lithium barium aluminum antimonide (LiBaAlSb₂) [I-4m2, tetragonal]
functional: SOGGA11
E_form: -0.87 eV/atom

F4 Fr2 H2 In1 K1 [I4/mmm, tetragonal]
functional: hybrid DFT (HSE06)
calculated smallest direct gap: 6.443 eV
polycrystalline shear modulus in the Voigt-Reuss-Hill approximation: 14.00 GPa
E_Hill: 35.79 GPa
elastic tensor component C11: 53.67 GPa
elastic tensor component C12: 22.59 GPa
elastic tensor component C13: 14.07 GPa

Zn2GeO4 [Cmmm]
functional: hybrid DFT (HSE06)
calculated bandgap: 2.93 eV
observed: Zn2GeO4 (R-3): band gap = 4.9 eV (300 K)

Ge2 Si1 Sn1 [Pmn2₁, orthorhombic]
functional: DFT (LDA)
volume: 23.8 Å^3/atom

Ca-Pt-Au-Al compound Ca₂Pt₅AuAl₄ [Cmmm, orthorhombic], uniaxial strain ε = +0.75% along [001]
functional: DFT (r2SCAN)
remark: doubtful
electronic DOS in a window of about ±0.4 eV centered on the Fermi energy: 0.289 states/eV per atom

rubidium lutetium chloride (Rb₃LuCl₆) [R-3, rhombohedral]
functional: DFT (r2SCAN)
E_form: -2.43 eV/atom

Mg1 Pb2 S1 Se2 [P-3m1, trigonal]
functional: DFT-PBEsol
lowest Γ-point phonon frequency excluding acoustic modes (imaginary reported as negative): 49.16 cm^-1
average lattice thermal conductivity at 300 K: 1.443 W m⁻¹ K⁻¹
κ_L (⊥ c, 300 K): 1.364 W m⁻¹ K⁻¹
phonon thermal conductivity along the c-axis at 300 K: 1.601 W m⁻¹ K⁻¹
direction-averaged lattice contribution to the thermal conductivity at 300 K with every element isotopically pure: 1.448 W m⁻¹ K⁻¹

yttrium silver phosphide (YAg₃P) [P4mm, tetragonal]
functional: rSCAN
electronic DOS in a window of about ±0.2 eV centered on the Fermi energy: 0.352 states/eV per atom

Ta4Rh4Ga2BiSb [I-4]
functional: DFT (r2SCAN)
directional harmonic mean hole mass ⟨1/m_h*⟩⁻¹: 0.820 m_e

Al4 As1 P2 Sb1 [P3m1, trigonal], lattice parameters set to Ga₄P₂AsSb values
functional: DFT-PBEsol
calculated bandgap: 0.41 eV

sodium zinc oxide (Na₂ZnO₂) [I4/mmm, tetragonal]
functional: mBJ
electron band mass: 0.84 m_e

gold gallium selenide (AuGaSe₂) [P4₂/m, tetragonal], +2% (110) biaxial strain
functional: DFT (r2SCAN)
calculated bandgap: 2.48 eV

SrSn4Se5 [Immm]
functional: HISS
calculated smallest direct gap: 0.644 eV
directional harmonic mean hole mass ⟨1/m_h*⟩⁻¹: 0.108 m_e

wurtzite ZnTe [P6₃mc, hexagonal], -0.75% (10-10) biaxial strain
functional: optB88-vdW
volume: 29.8 Å^3/atom
observed: unstrained ZnTe (P63mc): volume = 27.59 Å³/atom (diffraction)

BaCaTe2 [P4/mmm]
functional: PBEsol+D3(BJ)
volume: 35.7 Å^3/atom

Cu1 Ge2 P3 [Imm2, orthorhombic]
functional: DFT-PBEsol
remark: without LO-TO splitting
ω_max(Γ): 394 cm^-1

InBiTe2 [R-3m]
functional: PET-MAD-S 1.6 (machine-learned potential)
polycrystalline shear modulus in the Voigt-Reuss-Hill approximation: 16.30 GPa
E_Hill: 41.72 GPa
elastic tensor component C11: 59.13 GPa
elastic tensor component C12: 16.88 GPa
elastic tensor component C13: 24.71 GPa
elastic tensor component C33: 37.44 GPa

Pd-Cu-In compound Pd₃CuIn₂ [P4/mmm, tetragonal]
functional: DFT-PBEsol
lowest Γ-point phonon frequency excluding acoustic modes (imaginary reported as negative): 77.78 cm^-1

zinc molybdenum oxide (ZnMoO₄) [I4₁/a, tetragonal]
functional: rVV10
E_form: -1.90 eV/atom
observed: ZnMoO4 (P-1): formation enthalpy = -1139.7 kJ/mol

B1 Ga3 N2 P2 [P-4m2, tetragonal]
functional: DFT-PBEsol
elastic tensor component C33: 227.0 GPa
elastic tensor component C44: 118.6 GPa
polycrystalline Poisson's ratio ν (Hill average): 0.240
empirically estimated Vickers hardness: 13.88 GPa
longitudinal wave velocity of the polycrystalline aggregate: 7.460 km/s
speed of sound (shear waves, polycrystal): 4.366 km/s

Cd4 S6 Se1 Zn3 [R3m, rhombohedral], at a pressure of 2 GPa
functional: hybrid DFT (HSE06)
calculated bandgap: 1.79 eV

indium gallium antimonide (In₃GaSb₄) [P-43m, cubic]
functional: hybrid DFT (HSE06)
remark: doubtful: the gap is so narrow that the bands may be inverted
directional harmonic mean hole mass ⟨1/m_h*⟩⁻¹: 0.044 m_e

BiSeBr [P21/m], on the lattice of BiTeBr
functional: rVV10
lowest Γ-point phonon frequency excluding acoustic modes (imaginary reported as negative): 28.87 cm^-1

Ta-W compound Ta₅W [P4/mmm, tetragonal]
functional: DFT-PBEsol
volume: 17.3 Å^3/atom